Computed values

GeBi4Te7 (No. 164), -1.5% [0001] uniaxial strain, lateral dimensions fixed | HSE06 | calculated direct band gap: 0.645 eV; vs experimental value: unstrained GeBi4Te7 (layered, alternating Bi2Te3 quintuple and GeBi2Te4 septuple layers, PbBi4Te7 type, P-3m1): band gap 0.17 eV (single crystal, 23 K, ARPES)
Hf2Zr3O10 (I4/mmm) | PBE | a: 3.606 Å | cell parameter along the c axis: 25.50 Å | mass density: 7.919 g/cc | average nearest-neighbor distance ⟨dNN⟩: 2.205 Å | minimum first-shell coordination distance d_min of Zr: 2.212 Å | distance from zirconium to the furthest atom in its first coordination sphere: 2.214 Å
Si6C5Ge (No. 156) | LDA (remark: doubtful: the average over energy may be far from the value at the Fermi level itself, and can even change the other way) | DOS near EF (about ±0.4 eV): 0.148 states/eV per atom
ScPb2PS6 (Fm-3m) | PET-OMAD-S (machine-learned potential) | enthalpy of formation: -0.47 eV atom⁻¹
Mn3SeO6 (No. 146) | PBEsol | atomic volume: 10.7 A^3/atom
SnZnPAs (No. 25), uniaxial strain ε = +1% along [010] | PBE | calculated electronic band gap: 0.00 eV
PbSiP2 (No. 160), under 2 GPa pressure | rVV10 | relative change in volume ΔV/V0: -5.376 %
AlSc5N6 (No. 12) | PBE (remark: doubtful: it includes the strain energy of another functional's geometry) | enthalpy of formation: -1.82 eV atom⁻¹
Co2PtNi5 (Cmmm) | PBE | DOS near EF (about ±0.2 eV): 1.416 states/eV per atom | spin polarization P close to the Fermi level: -76.62 % | largest local spin magnetic moment μ_spin: 1.757 μ_B
BeSnCTe (I212121), at 4.5 GPa | r²SCAN | atomic volume: 18.4 A^3/atom
TaVS5 (I4mm), at 1 GPa | PBE | relative change in volume ΔV/V0: -1.903 %
WSnSe4 (P3m1) | rVV10 | atomic volume: 24.5 A^3/atom